Simulation summary

According to GFN1-xTB (tight binding), In3P2As in Imm2, #44 has a V/N of 27.0 Å³/atom.
According to DFT-LDA, calcium iodide (CaI2) in Pnnm, #58 has a V/N of 37.8 Å³/atom.
According to DFT (PBE), NiAs-type CrSb in P6_3/mmc, #194 (uniaxially strained by -1% along [11-20]) has a V/N of 20.5 Å³/atom. Experimentally, unstrained CrSb (P63/mmc) has a volume of 19.88 Å³/atom (diffraction).
According to DFT (PBEsol), ordered Cd0.5Zn0.5O in Cmmm, #65 has a V/N of 14.6 Å³/atom.
According to MACE-MPA-0+D3(BJ) (machine-learned potential), CuPt-ordered GaP0.5As0.5 (uniaxially strained by +1% along [11-20]) has a V/N of 21.6 Å³/atom.
At the DFT (PBE) level, lead cadmium telluride (PbCdTe2) in R3m, #160 shows a V/N of 41.8 Å³/atom.
At the DFT (PBEsol) level, α-AlF3 shows a V/N of 11.0 Å³/atom. Measurements on it find a volume of 10.90 Å³/atom (diffraction).
At the PET-OMat-S (machine-learned potential) level, rhombohedral GeTe (biaxially strained by -1.6% in the (11-20) plane) shows a V/N of 27.7 Å³/atom. In experiments on unstrained GeTe (Fm-3m), the volume is 27.16 Å³/atom (diffraction).
At the Tersoff (force field) level, SiO2 in P6_322, #182 (biaxially strained by -0.75% in the (11-20) plane) shows a V/N of 16.3 Å³/atom. As measured, unstrained SiO2 (P3221) has a volume of 12.55 Å³/atom (diffraction).
At the DFT (PBE) level, In4AsP3 in P-43m shows a V/N of 27.2 Å³/atom.
At the MACE-MPA-0 (machine-learned potential) level, magnesium zinc selenide (MgZn2Se3) in P3m1, #156 shows a V/N of 24.9 Å³/atom.
According to DFT (r2SCAN), In3AsSb2 in Imm2, #44 has a V/N of 32.9 Å³/atom.